Computed values

Compound & Space group & Case & Functional & Result & experiment \\
\hline
monoclinic Hg$_5$Se & C2/m, No. 12 & - & HSE06 & theoretical band gap 0.00 eV & - \\
CuAl3P2Se2 & P-4m2 & - & a thermal average over PBEsol's bands (fitted to HSE06's, with spin-orbit coupling) & m*$_h$,cond (HSE06 bands) 1.043 m_e & - \\
Os2TaAl & Fm-3m & - & r²SCAN, with independent particles & extinction coefficient k of the film at 365 nm 3.10; film refractive index at 365 nm 5.51 & - \\
cubic ordered Mg$_{0.75}$Zn$_{0.25}$S & P-43m, No. 215 & - & r²SCAN+rVV10 & formation energy per atom -1.46 eV atom⁻¹ & - \\
monoclinic AgMgInSe$_3$ & Cm, No. 8 & - & r²SCAN with independent particles and HSE06's gap & polarization-dependent absorption edge shift 0.51 eV; independent-particle electronic dielectric constant 6.07; theoretical maximum solar cell efficiency for a film 500 nm thick 26.5 %; optical absorption coefficient α at 589 nm 5.18 per μm & - \\
Ba2BiTaO6 & C2/m & - & G0W0 with spin-orbit coupling & theoretical band gap 3.27 eV & Ba2BiTaO6 (R-3): band gap = 3.2 eV (film, 40 nm, optical absorption) \\
chalcopyrite CaGeN$_2$ & - & - & r²SCANh & static dielectric constant 14.4 & - \\
orthorhombic Sr$_4$GaSi$_3$ & Amm2, No. 38 & spin-orbit: if heavy & isotropic Eliashberg theory in r²SCAN & superconducting critical temperature T$_c$ from the isotropic Eliashberg equations 0.0 K & - \\
rhombohedral NaBiS$_2$ & R-3m, No. 166 & - & G₀W₀@r²SCAN (with r²SCAN's spin-orbit coupling added) & theoretical direct bandgap E$_g$,dir (G0W0 with SOC) 1.80 eV; theoretical direct QP gap minus fundamental QP gap (G_0W_0, SOC included) 0.09 eV & - \\
orthorhombic Cu$_2$CdGeTe$_2$S$_2$ & Pmn2$_1$, No. 31 & temperature: 600, bands: hse06, doping: 19 & r²SCAN's bands fitted to HSE06's (with spin-orbit coupling) & bandgap of the input band structure (HSE06 with spin-orbit coupling, negative if the bands overlap) 1.48 eV & - \\
orthorhombic Ag$_3$AsSe$_4$ & Pmn2$_1$, No. 31 & - & TASK & theoretical difference between the minimum direct gap and the fundamental gap with the TASK functional 0.00 eV & - \\
tetragonal Ca$_5$Ag$_2$Bi & I4/mcm, No. 140 & (1 0 2) surface & r2SCAN & electron work function 2.99 eV & - \\